{"formula": "orthorhombic TiRu3O8", "sg": "Immm, no. 71", "case": "+1.6% biaxial strain in the (001) plane", "xc": "GFN1-xTB (tight binding)", "average volume per atom [Å³ per atom]": 11}
{"formula": "orthorhombic ZnSiPSb", "sg": "Pmm2, no. 25", "xc": "DFT-PBEsol", "average volume per atom [Å³ per atom]": 23}
{"formula": "monoclinic BaPSe3", "sg": "P21/c, no. 14", "case": "+0.8% uniaxial strain along [001]", "xc": "PET-OMat-S (machine-learned potential)", "average volume per atom [Å³ per atom]": 31, "experiment": "unstrained BaPSe3 (P21/c): volume = 28.68 Å³/atom (diffraction)"}
{"formula": "MgZn3O4", "sg": "P3m1", "case": "-2% biaxial strain in the (0001) plane", "xc": "PET-OMAD-S (machine-learned potential)", "average volume per atom [Å³ per atom]": 12}
{"formula": "BaPbTi2O6", "sg": "Pmm2", "xc": "SevenNet-l3i5 (machine-learned potential)", "remark": "doubtful: it relaxed to a cell whose proportions differ from the given one's by over 8%", "average volume per atom [Å³ per atom]": 14}
{"formula": "hexagonal Ta6AsP5", "sg": "P-62m, no. 189", "case": "+1% uniaxial strain along [0001]", "xc": "PET-OMat-S (machine-learned potential)", "average volume per atom [Å³ per atom]": 16}
{"formula": "4H-ZnS", "sg": "P63mc", "xc": "DFT-PBE", "average volume per atom [Å³ per atom]": 20, "experiment": "volume = 19.81 Å³/atom (4-layer polytype, diffraction)"}
{"formula": "trigonal InGaAl4N6", "sg": "P3m1, no. 156", "case": "at 10 GPa", "xc": "PET-OMat-S (machine-learned potential)", "average volume per atom [Å³ per atom]": 11}
{"formula": "cubic Sc3LaN", "sg": "Pm-3m, no. 221", "xc": "RPBE", "average volume per atom [Å³ per atom]": 21}
{"formula": "trigonal Zr4Al2CN", "sg": "P-3m1, no. 164", "xc": "PET-OMat-S (machine-learned potential)", "average volume per atom [Å³ per atom]": 17}
{"formula": "tetragonal Ba3AlNbO7", "sg": "I4mm, no. 107", "xc": "DFT-PBEsol", "average volume per atom [Å³ per atom]": 14}
{"formula": "rock-salt PbTe", "sg": "Fm-3m", "case": "-1% uniaxial strain along [001]", "xc": "optB88-vdW", "average volume per atom [Å³ per atom]": 37, "experiment": "unstrained PbTe (Fm-3m): volume = 33.60 Å³/atom (diffraction)"}